compound & symmetry & system & theory & remark & result & measured \\
\hline
Hf$_{2}$SSe$_{3}$ & P2/m, no. 10 & P$_{S}$ center, 1 out of 4 & r2SCAN+D3(BJ) & - & substitution energy E$_{sub}$ 2.74 eV & - \\
MnB (manganese boride) & Cmcm, no. 63 & - & LDA & - & total magnetic moment per atom 0.93 μB per atom & saturation moment per atom = 0.77 μB (10 K, vibrating-sample magnetometry) \\
MgAl$_{4}$O$_{7}$ (magnesium aluminum oxide) & C2/c, no. 15 & neutral Al$_{i}$ center, periodic cell with 48 atoms & PBEsol+D3 & - & total magnetic moment per cell 1 Bohr magnetons; largest local magnetic moment (spin contribution) 0.409 Bohr magnetons & - \\
La2Ag3CuAl4 & C222 & - & r2SCAN+SOC & - & electronic DOS in a window of about ±0.4 eV centered on the Fermi energy 0.560 states/eV per atom & - \\
NaLaTi$_{2}$O$_{6}$ (sodium lanthanum titanium oxide) & Pmn2$_{1}$, no. 31 & neutral Li$_{i}$ center, 40-atom cell, chemical potentials of the pure elements & r²SCAN & - & formation energy E$_{f}$ -0.03 eV & - \\
(110)-oriented intermetallic Ta$_{4}$WMo surface & P4/mmm, no. 123 & thickness t = 4.5 Å & HSE06 & - & calculated VBM–CBM gap 0.00 eV & - \\
(11$\bar{2}$0)-oriented intermetallic BaAg$_{2}$ surface & P6/mmm, no. 191 & thickness t = 7.2 Å & optB88-vdW & - & work function φ 3.24 eV & - \\
RhAs & Pnma & (100) surface, 5.6 Å film & TM & - & work function φ 4.94 eV & - \\
Al6AsN5 & P31m & - & LDA & doubtful: it includes the strain energy of another functional's geometry & ΔE$_{f}$ -1.40 eV atom⁻¹ & - \\
intermetallic Ni$_{2}$CuIn & I$\bar{4}$m2, no. 119 & - & r²SCAN & - & length of lattice vector a 3.760 Å; c-axis lattice parameter 7.323 Å; mass density 9.486 g/cm3; mean nearest-neighbor separation 2.624 Å; minimum nearest-neighbour distance 2.624 Å & - \\
intermetallic Mg$_{7}$In & C2/m, no. 12 & neutral N$_{i}$ center, 32-atom supercell, Mg-rich conditions & PBEsol & - & formation energy E$_{f}$ -0.69 eV & - \\
intermetallic Sc$_{4}$Co$_{2}$Au & - & thin film exposing the (0001) face, thickness ≈ 14 Å, indices referred to the ordered cell, Y substituted for the outermost Sc & PBEsol & - & electronic DOS in a window of about ±0.2 eV centered on the Fermi energy 0.661 states/eV per atom & - \\
Pb$_{3}$SnS$_{4}$ (lead tin sulfide) & Pmn2$_{1}$, no. 31 & neutral Vac$_{Pb}$ center (site 1 of 2), 32-atom cell, chemical potentials of the pure elements & HSE06 & - & formation energy E$_{f}$ 1.30 eV & - \\
Pb$_{2}$SeTe & Pmmn, no. 59 & neutral Te$_{Se}$ center, periodic cell with 32 atoms & r2SCAN0+SOC & - & calculated largest gap near E$_{F}$ 0.616 eV; calculated gap between the highest occupied and lowest unoccupied levels 0.616 eV & undoped PbSe0.5Te0.5 (alloy, Fm-3m): band gap = 0.3 eV (300 K, optical gap) \\
hexagonal Gd2O2S & P-3m1 & - & CHGNet 0.3.0 (machine-learned potential) & - & V/N 17.4 Å³/atom & volume = 17.15 Å³/atom (293 K, diffraction) \\
Mn2RuC6N6 & P-31m & neutral Ru-on-Mn antisite, 30-atom cell & TM & - & total magnetic moment per cell 5 Bohr magnetons; largest local magnetic moment (spin contribution) 4.500 Bohr magnetons & - \\
Ti$_{2}$GaN (titanium gallium nitride) & R3m, no. 160 & (11$\bar{2}$0) face, thickness t = 5.9 Å & HISS & - & electronic DOS in a window of about ±0.2 eV centered on the Fermi energy 0.395 states/eV per atom & - \\
SrPt$_{4}$P$_{6}$ (strontium platinum phosphide) & C2/c, no. 15 & La$_{Sr}$ center, 1 out of 4 & PBEsol & - & substitution energy E$_{sub}$ -0.39 eV & - \\
intermetallic MgLa$_{5}$Sc$_{2}$ & I4mm, no. 107 & neutral Sc$_{Mg}$ center, periodic cell with 32 atoms & r²SCAN & - & electronic DOS in a window of about ±0.4 eV centered on the Fermi energy 1.231 states/eV per atom & - \\
In$_{5}$NP$_{2}$Sb$_{2}$ & R3m, no. 160 & - & PET-OMat-S (machine-learned potential) & - & C$_{44}$ 18.61 GPa; Voigt-Reuss-Hill Poisson ratio ν$_{VRH}$ 0.330; empirical-model Hv 2.730 GPa; polycrystalline P-wave velocity 3.658 km/s; speed of sound (shear waves, polycrystal) 1.845 km/s; Debye temperature derived from elastic moduli 203.0 K & - \\
NaFeH$_{3}$ (sodium iron hydride) & P6$_{3}$/mmc, no. 194 & - & HSE06 & doubtful: the run may have ended in a false, metastable or unconverged electronic or spin state & total magnetic moment per atom 0.45 μB per atom & - \\
chalcopyrite MgSiAs$_{2}$ & - & - & HSE06 & - & ΔE$_{f}$ -0.41 eV atom⁻¹ & - \\
CoPd2Ge7Sb & P1 & - & r²SCAN & - & ⟨d$_{NN}$⟩ for Ge 2.376 Å & - \\
(001)-oriented intermetallic Co$_{2}$PdNi$_{6}$ surface & C2/m, no. 12 & thickness t = 14.2 Å & HSE06 & - & work function φ 4.11 eV & - \\
Sc$_{4}$BBr$_{3}$Cl$_{2}$ & P$\bar{1}$, no. 2 & S$_{Br}$ center (site 1 of 2), 1 out of 9 & MACE-MPA-0 (machine-learned potential) & - & substitution energy E$_{sub}$ 0.11 eV & - \\
intermetallic Pt$_{3}$Cu$_{2}$Al$_{2}$ & R3m, no. 160 & - & BEEF-vdW & doubtful: it includes the strain energy of another functional's geometry & ΔE$_{f}$ -0.33 eV atom⁻¹ & - \\
intermetallic TaCo$_{4}$ & I4/m, no. 87 & - & MS0 & - & total magnetic moment per atom 1.13 μB per atom & - \\
Y$_{3}$Ge$_{2}$ (yttrium germanide) & P4/mbm, no. 127 & (101) face, thickness t = 7.3 Å & AM05 & - & electronic DOS in a window of about ±0.2 eV centered on the Fermi energy 0.999 states/eV per atom & - \\
TaWMoCo9 & R3m & - & r²SCAN & - & electronic DOS in a window of about ±0.4 eV centered on the Fermi energy 0.830 states/eV per atom & - \\
BiGaSnTe & R3m & sheet, 1 layer & rVV10 & doubtful & valence band maximum below the vacuum level 4.26 eV & - \\
SnHgCu$_{2}$SeS$_{3}$ & Cm & - & HSE06 & - & hole effective mass (harmonic mean over directions) 0.272 m₀; enthalpy of mixing ΔH$_{mix}$ from the I$\bar{4}$2m end members Cu$_{2}$HgSnSe$_{4}$ and Cu$_{2}$HgSnS$_{4}$ 3.015 meV per atom & - \\
Ti$_{3}$Se$_{4}$ (titanium selenide) & P6$_{3}$/m, no. 176 & Nb$_{Ti}$ center, 1 out of 12 & HSE06 & doubtful: it includes the strain energy of another functional's geometry & substitution energy E$_{sub}$ 0.84 eV & - \\